In the lab, unstrained PtGe (Pnma) shows a band gap of 0 eV (a metal, no gap). LDA gives orthorhombic platinum monogermanide (+1% (001) biaxial strain) a computed energy band gap of 0.00 eV.